{"compound": "intermetallic Ti2NbCo4Al5", "space_group": "Pm", "system": "-2.25% biaxial strain in the (100) plane, other dimensions held", "method": "rVV10", "computed band gap [eV]": 0.00}
{"compound": "zinc blende SnGe", "system": "+0.5% uniaxial strain along [111]", "method": "GFN1-xTB (tight binding)", "E(ε) − E(0) [meV per atom]": 0.151, "uniaxial stress (tension positive) [GPa]": 0.341}
{"compound": "sodium zinc oxide Na2Zn2O3", "space_group": "P43212", "system": "+2% biaxial strain in the (100) plane, other dimensions held", "method": "LDA", "computed smallest valence-to-conduction band gap at the same k-point [eV]": 1.108}
{"compound": "hafnium tantalum carbide HfTaC2", "space_group": "P4/mmm", "method": "PET-OMat-S (machine-learned potential)", "bulk modulus K [GPa]": 271}
{"compound": "hafnium tantalum niobium carbide HfTa2Nb2C5", "space_group": "R-3m", "system": "-3% biaxial strain in the (0001) plane", "method": "PBE", "out-of-plane strain normal to (0001) [%]": 2.116}
{"compound": "B6N5As", "space_group": "R32", "method": "GFN1-xTB (tight binding)", "C13 [GPa]": 8.13, "C33 [GPa]": 35.13, "C44 [GPa]": 8.39}
{"compound": "titanium vanadium oxide TiVO4", "system": "sheet, -0.75% uniaxial strain in its plane, at right angles to a shortest lattice vector", "method": "PBEsol", "density of electronic states g(E) within roughly 0.2 eV on either side of the Fermi level [states/eV per atom]": 0.587, "DOS spin polarization near EF [%]": 99.81, "largest on-site spin moment [μ_B]": 0.925, "E(ε) − E(0) [meV per atom]": 0.787, "2D uniaxial stress σ (positive in tension) [N/m]": -1.091}
{"compound": "intermetallic TiTaRuCo5", "space_group": "Pmm2", "method": "PBEsol", "volume [A^3/atom]": 11.7}
{"compound": "intermetallic RuPdAl2", "space_group": "P4/mmm", "method": "LDA", "density of states at the Fermi energy [states/eV per atom]": 0.202, "avg. Fermi velocity vF [10⁵ m/s]": 7.732}
{"compound": "RbNiGe3O8", "space_group": "C2", "method": "r²SCAN", "magnetic moment per atom [μB per atom]": 0.00}
{"compound": "α-Si3N4", "system": "+0.5% biaxial strain in the (0001) plane", "experimental value": "unstrained Si3N4 (P31c): optical gap = 5.6 eV (powder, diffuse reflectance edge)", "method": "PBEsol", "computed band gap [eV]": 4.45}
{"compound": "WAl4", "space_group": "Cm", "system": "+1% uniaxial strain along [001]", "method": "PBEsol", "remark": "doubtful", "density of electronic states g(E) within roughly 0.4 eV on either side of the Fermi level [states/eV per atom]": 0.283}